According to r²SCAN+D4, aluminum antimonate (P3121) has a lowest optical-branch frequency at the BZ center (negative for an imaginary mode) of 29.82 1/cm, a direction-averaged optical dielectric constant of 2.854, an isotropically averaged refractive index n(λ → ∞) of 1.689 and an optical birefringence (extraordinary minus ordinary) of 0.020. According to vdW-DF3-opt2, Hf2WAu (P4/mmm) has a lowest optical-branch frequency at the BZ center (negative for an imaginary mode) of 93.54 1/cm. According to HSE06 hybrid DFT, Ra2LaRuO6 (Fm-3m) (remark: not the ground state) has a total magnetic moment per atom of 0.30 μB/atom. According to HSE06 hybrid DFT, Au5Sn (R32) (+1.5% uniaxial strain parallel to [0001]) has a calculated band-gap energy of 0.00 eV. When unstrained Au5Sn (R32) is measured, the band gap is 0 eV (a metal, no gap). According to HSE06 hybrid DFT, GaB2P3 (P3m1) has a calculated band-gap energy of 0.71 eV. According to r2SCAN meta-GGA, CdAlInGeSbAs3 (P1) has a calculated band-gap energy of 0.49 eV. According to SevenNet-l3i5 (machine-learned potential), Ga3Al2N4Sb (R3m) has an elastic tensor component C44 of 17.63 GPa, a Poisson's ratio (Voigt–Reuss–Hill average) of 0.334, a polycrystalline longitudinal sound velocity of 5.459 km s⁻¹, an aggregate shear-wave velocity VS of 2.728 km s⁻¹ and a Debye temperature from elastic constants of 380.6 K. At the WC level, LaTi2GaC (P4/mmm) shows a total magnetic moment per atom of 0.06 μB/atom. According to rVV10, In3Al2P5 (I-4m2) (+1% biaxial strain in the (001) plane) has a strain energy Es of 1.423 meV/atom and an average in-plane stress (σxx + σyy)/2 (tensile > 0) of 0.940 GPa. According to r2SCAN meta-GGA, Hf3ZnN (Pm-3m) has a density of 12.24 g/cm³, an avg. NN distance rNN of 2.366 Å, a lattice constant a of 4.369 Å and a mean Hf-site bond distance (CN = 2) of 2.185 Å. According to QSGW, cubic perovskite BZO (-1% uniaxial strain parallel to [001]) has a calculated band-gap energy of 5.59 eV. When unstrained BaZrO3 (cubic perovskite, Pm-3m) is measured, the band gap is 4.76 eV (UV-visible transmittance). At the r2SCAN meta-GGA level, SrLaN4 (C2) shows a total EPC strength λ of 0.424 and an electron mean free path at 300 K of 5.670 nm. At the DFT (PBEsol) level, Rb2HfBr4I2 (C2/m) shows a total (electronic + ionic) dielectric constant of 8.2. According to r²SCAN+SOC, NbSi2C3 (P63mc) has a volume of 11.6 Å³/atom. At the EAM (force field) level, α-tantalum metal (-1.5% biaxial (111) strain at constant perpendicular cell length) shows a strain energy Es of 11.61 meV/atom and an average in-plane stress (σxx + σyy)/2 (tensile > 0) of -7.092 GPa. At the PET-OMat-S (machine-learned potential) level, HgSc2Se2Te2 (C2) shows a volume of 34.4 Å³/atom. According to DFT-LDA, NdHI2 (P63/mmc) has a highest spin moment of any atom of 3.108 μB. According to MACE-MPA-0 (machine-learned potential), KNaS (P63/mmc) has a lowest optical-branch frequency at the BZ center (negative for an imaginary mode) of 31.23 1/cm. At the HSEsol level, IrRhPt10 (I4/mmm) (under 3 GPa) shows a calculated band-gap energy of 0.00 eV. At the r2SCAN meta-GGA level, LaSH (P-6m2) shows a formation energy of -1.82 eV/atom. According to DFT (PBEsol), GaAl2B2P5 (R3m) (remark: without LO-TO splitting) has a highest optical phonon frequency at Γ of 749 1/cm. According to MACE-MPA-0 (machine-learned potential), RbB3S5 (P1) has a lowest optical-branch frequency at the BZ center (negative for an imaginary mode) of 54.70 1/cm. According to MACE-MPA-0 (machine-learned potential), TiPdNiAl (F-43m) has a lowest optical-branch frequency at the BZ center (negative for an imaginary mode) of 108.6 1/cm. At the rSCAN level, Cu2AlGaI8 (C2) shows a calculated band-gap energy of 2.22 eV. At the HSE06 hybrid DFT level, Pt2AuIn (P4/mmm) shows a density of electronic states g(E) within roughly 0.2 eV on either side of the Fermi level of 0.159 states/eV per atom and a mean magnitude of the group velocity on the Fermi surface of 6.639 10⁵ m/s. According to HSE06 hybrid DFT, A15 V3Sn (Pm-3n) (+1% biaxial strain in the (001) plane) (remark: without LO-TO splitting) has a highest optical phonon frequency at Γ of 264 1/cm. According to HSE06 hybrid DFT, ScPdP (P-62m) has a density of electronic states g(E) within roughly 0.2 eV on either side of the Fermi level of 0.111 states/eV per atom. At the EAM (force field) level, Zr4Ta (P-1) shows a volume of 21.8 Å³/atom. At the EV93 level, RbLaTl2Br6 (R3) shows a calculated band-gap energy of 3.27 eV. At the r²SCAN+D3(BJ) level, Sc3S4 (I4/mmm) ((100)-plane biaxial strain: +1.6%) shows a volume of 19.9 Å³/atom. According to PET-OMAD-S (machine-learned potential), Hf2TaN3 (C2/m) has a volume of 11.0 Å³/atom. According to DFT (PBEsol), strontia (P63/mmc) has a calculated lowest direct bandgap of 2.565 eV. In experiments on SrO (phase not stated), the smallest direct gap is 5.79 eV (2 K, at X).